{"formula": "Au2Ga2Se3S", "sg": "Fmm2", "xc": "PET-MAD-S 1.6 (machine-learned potential)", "volume [Å3/atom]": 32.3}
{"formula": "Au₅Ni₄", "sg": "I4/mmm", "xc": "PBEsol", "volume [Å3/atom]": 14.1}
{"formula": "MoTiW₂Te₈", "sg": "P3m1", "xc": "rev-vdW-DF2", "volume [Å3/atom]": 26.0}
{"formula": "pyrite-type SiN₂", "case": "uniaxial strain ε = -2.4% along [001]", "xc": "PBEsol", "volume [Å3/atom]": 7.2}
{"formula": "MgZrRhIn", "sg": "F-43m", "xc": "LDA", "volume [Å3/atom]": 17.2}
{"formula": "ZrHf4Co", "sg": "P4/mmm", "case": "-2.4% uniaxial strain along [001]", "xc": "r2SCAN", "volume [Å3/atom]": 19.9}
{"formula": "MoRb₂Br₅I", "sg": "I4mm", "xc": "SevenNet-l3i5 (machine-learned potential)", "volume [Å3/atom]": 36.5}
{"formula": "AlPtFe₂C", "sg": "P4/mmm", "xc": "LDA", "remark": "doubtful", "volume [Å3/atom]": 11.1}
{"formula": "Cu₂Sc₂Ba₃O₅S₂", "sg": "I4/mmm", "xc": "MACE-MPA-0 (machine-learned potential)", "volume [Å3/atom]": 17.0}
{"formula": "C", "sg": "C2/m", "xc": "mBEEF", "volume [Å3/atom]": 6.0, "experiment": "C (Fd-3m): volume 5.67 Å³/atom (diffraction)"}
{"formula": "anti-La2O3-type Mg₃N₂", "case": "-1.5% equibiaxial strain in (11-20)", "xc": "BLYP", "volume [Å3/atom]": 11.7}
{"formula": "GaHf₂N", "sg": "R-3m", "case": "uniaxial strain ε = -1.5% along [11-20]", "xc": "PET-OMat-S (machine-learned potential)", "volume [Å3/atom]": 15.5}